Benchmark for h-YInO3

Static dielectric constant
- lab: 10 (295 K, impedance spectroscopy)
- calculated, DFT-LDA: 12.6
- calculated, r2SCAN0: 11.8
- calculated, HSE06+D3: 12
- calculated, DFT (PBE): 14.2
- calculated, HSEsol: 12.1
- calculated, PBE0: 12.5
- calculated, r2SCAN meta-GGA: 12.6
- calculated, BLYP: 14.6
- calculated, revPBE: 15
- calculated, B3LYP: 13.1
- calculated, DFT (PBEsol): 13.29
- calculated, r2SCAN+D4: 12.5
- calculated, r2SCAN+rVV10: 12.3
- calculated, HSE06 hybrid DFT: 12.7

Band gap
- lab: 3.8 eV (powder, diffuse reflectance edge)
- calculated, revPBE+D3: 2.21 eV
- calculated, DFT (PBEsol): 2.12 eV
- calculated, r2SCAN+D3(BJ)-ATM: 2.64 eV
- calculated, r2SCANh: 3.44 eV
- calculated, r2SCAN meta-GGA: 2.64 eV
- calculated, B3LYP: 3.83 eV
- calculated, RPBE: 2.08 eV
- calculated, G0W0 with spin-orbit coupling: 4.00 eV
- calculated, HSE06 hybrid DFT: 3.57 eV
- calculated, DFT (PBE): 2.08 eV
- calculated, DD-r2SCANH with spin-orbit coupling: 4.55 eV
- calculated, TASK: 3.58 eV
- calculated, PBE0: 4.32 eV
- calculated, HSEsol: 3.60 eV

Lattice constant a
- lab: 6.26 Å (hexagonal YMnO3 type)
- calculated, r2SCAN+D4: 6.274 Å
- calculated, PBE0: 6.276 Å
- calculated, HSE06+D3: 6.229 Å
- calculated, r2SCAN+rVV10: 6.27 Å
- calculated, PBE+D3: 6.305 Å
- calculated, HSE06 hybrid DFT: 6.278 Å
- calculated, RPBE: 6.402 Å
- calculated, DFT (PBE): 6.345 Å
- calculated, DFT (PBEsol): 6.27 Å
- calculated, HSEsol: 6.23 Å
- calculated, r2SCANh: 6.271 Å
- calculated, r2SCAN meta-GGA: 6.288 Å
- calculated, revPBE+D3: 6.306 Å
- calculated, DFT-LDA: 6.21 Å

Lattice constant c
- lab: 12.256 Å (powder X-ray diffraction)
- lab: 12.249 Å (hexagonal YMnO3 type)
- calculated, DFT (PBE): 12.36 Å
- calculated, HSEsol: 12.15 Å
- calculated, B3LYP: 12.35 Å
- calculated, r2SCAN+rVV10: 12.25 Å
- calculated, r2SCAN meta-GGA: 12.27 Å
- calculated, BLYP: 12.48 Å
- calculated, PBE+D3: 12.3 Å
- calculated, DFT-LDA: 12.11 Å
- calculated, revPBE+D3: 12.32 Å
- calculated, HSE06+D3: 12.18 Å
- calculated, HSE06 hybrid DFT: 12.24 Å
- calculated, PBE0: 12.25 Å
- calculated, RPBE: 12.46 Å
- calculated, DFT (PBEsol): 12.22 Å

Highest zone-center phonon (calculated without LO-TO splitting)
- lab: 611 cm⁻¹ (powder, 295 K, Raman)
- calculated, r2SCAN meta-GGA: 640 cm⁻¹
- calculated, r2SCANh: 652 cm⁻¹

Volume
- lab: 13.86 Å³/atom (diffraction)
- calculated, r2SCAN meta-GGA: 14.01 Å³/atom
- calculated, the learned potential PET-MAD, at its own relaxed structure and not DFT's: 14.02 Å³/atom
- calculated, r2SCAN+D3: 13.9 Å³/atom
- calculated, DFT (PBEsol): 13.87 Å³/atom
- calculated, RPBE: 14.74 Å³/atom
- calculated, PBE0: 13.93 Å³/atom
- calculated, B3LYP: 14.32 Å³/atom
- calculated, DFT-LDA: 13.49 Å³/atom
- calculated, HSE06 hybrid DFT: 13.93 Å³/atom
- calculated, DFT (PBE): 14.37 Å³/atom
- calculated, MACE-MPA-0 (machine-learned potential): 14.51 Å³/atom
- calculated, HSE06+D3: 13.64 Å³/atom
- calculated, vdW-DF2: 15.06 Å³/atom
- calculated, HSEsol: 13.61 Å³/atom